Calculated properties

compound & symmetry & functional & calculated band gap [eV] & experimental value \\
\hline
Sb2S2Se & R-3m, #166 & SCAN & 0.6 & Sb2S2Se (alloy, Pnma): band gap 1.42 eV (film, optical transmission) \\